First-principles data

Crystal; Space group; Case; Theory; Remark; Result; measured
W₂TaSe₄Te₂; P3m1; -; r²SCAN; -; DOS within ~0.2 eV of EF 0.521 states/eV per atom; -
tetrataenite (FeNi); -; under +2.25% shear between [100] and [001]; OFR2; -; "DOS within ~0.2 eV of EF 0.589 states/eV per atom; mean carrier speed at the Fermi energy 5.005 10⁵ m/s; spin polarization around the Fermi energy -43.14 %; largest on-site spin moment 2.651 μB; strain energy per atom 2.665 meV per atom; τ_shear 3.096 GPa"; unstrained FeNi (alloy, Fm-3m): ordered moment = 2.6 μB (for Fe, neutron diffuse scattering)
Pd2AgSb; P4/mmm; -; BLYP; -; "DOS within ~0.2 eV of EF 0.402 states/eV per atom; mean carrier speed at the Fermi energy 6.623 10⁵ m/s"; -
TiPrGe; P4/nmm; -; r2SCAN+SOC; doubtful; DOS within ~0.2 eV of EF 1.162 states/eV per atom; -
Sn₂RhNiLa; P4/nmm; -; HSE; -; DOS within ~0.2 eV of EF 0.343 states/eV per atom; -
CoCuSn3; P63mc; -; SCAN+rVV10; -; DOS within ~0.2 eV of EF 0.372 states/eV per atom; -
Al₅Fe; P-62m; -; PBEsol+SOC; -; "DOS within ~0.2 eV of EF 0.554 states/eV per atom; largest on-site spin moment 0.009 μB"; -
PtKH₃; P6₃/mmc; -; HSE; doubtful; DOS within ~0.2 eV of EF 0.070 states/eV per atom; -
InZr₄Sc; Cmmm; -; GGA-PBEsol; -; "DOS within ~0.2 eV of EF 1.182 states/eV per atom; Voigt–Reuss–Hill shear modulus 32.47 GPa; E_VRH 86.74 GPa; Poisson's ratio (Voigt–Reuss–Hill average) 0.336; polycrystalline longitudinal sound velocity 4.460 km s⁻¹; transverse sound velocity vt of the polycrystalline aggregate 2.219 km s⁻¹"; -
Pd₃Ba₂; R-3m; -; vdW-DF; -; DOS within ~0.2 eV of EF 0.169 states/eV per atom; -
Pd₆SbTe₂; I4mm; 10 GPa; DFT-LDA; -; DOS within ~0.2 eV of EF 0.589 states/eV per atom; -
Bi₄Cu₂Ag; R-3m; 6 GPa; r2SCAN+SOC; -; DOS within ~0.2 eV of EF 0.410 states/eV per atom; -
carbon diselenide; P-3m1; -; optB88-vdW; -; "DOS within ~0.2 eV of EF 0.657 states/eV per atom; mean carrier speed at the Fermi energy 5.458 10⁵ m/s; energy relative to the Pbcn phase 668.4 meV per atom"; -
CuAg₇; P4/mmm; -1% equibiaxial strain in (110); r²SCAN; -; "DOS within ~0.2 eV of EF 0.263 states/eV per atom; strain energy per atom 1.275 meV per atom; average in-plane stress (tensile positive) -1.300 GPa"; -
Hf3Sn; Pm-3m; -; HSE; -; "DOS within ~0.2 eV of EF 0.558 states/eV per atom; mean carrier speed at the Fermi energy 4.454 10⁵ m/s"; -
Fr2PdF5; P4/mmm; -1% biaxial strain in the (001) plane; MS-B86bl; -; DOS within ~0.2 eV of EF 0.073 states/eV per atom; -
Ru₅Rh₃; I-4m2; -; r²SCAN; -; DOS within ~0.2 eV of EF 0.995 states/eV per atom; -
Sn₃Rh₇; C2/m; 3 GPa; revTPSS; -; DOS within ~0.2 eV of EF 0.604 states/eV per atom; -
Al₃Ga₂N₃P₂; R3m; -; vdW-DF-cx; -; DOS within ~0.2 eV of EF 0.082 states/eV per atom; -
Hf2Ti2NbN5; R-3m; +1.2% biaxial strain in the (0001) plane; r2SCAN+SOC; -; DOS within ~0.2 eV of EF 0.357 states/eV per atom; -
Ni₂TiSi₆; P-3m1; -3% equibiaxial strain in (0001); DFT-LDA; -; DOS within ~0.2 eV of EF 0.390 states/eV per atom; -
NiPdCo₂Fe₄; P4mm; +2% [110] uniaxial strain, lateral dimensions fixed; GGA-PBEsol; -; "DOS within ~0.2 eV of EF 0.966 states/eV per atom; spin polarization around the Fermi energy -68.93 %; largest on-site spin moment 2.853 μB"; -
InNi₂; Cmcm; uniaxial strain ε = -1.5% along [100]; DFT-LDA; -; DOS within ~0.2 eV of EF 0.721 states/eV per atom; -
RuCaC; P4/nmm; 6 GPa; DFT-LDA; -; DOS within ~0.2 eV of EF 0.508 states/eV per atom; -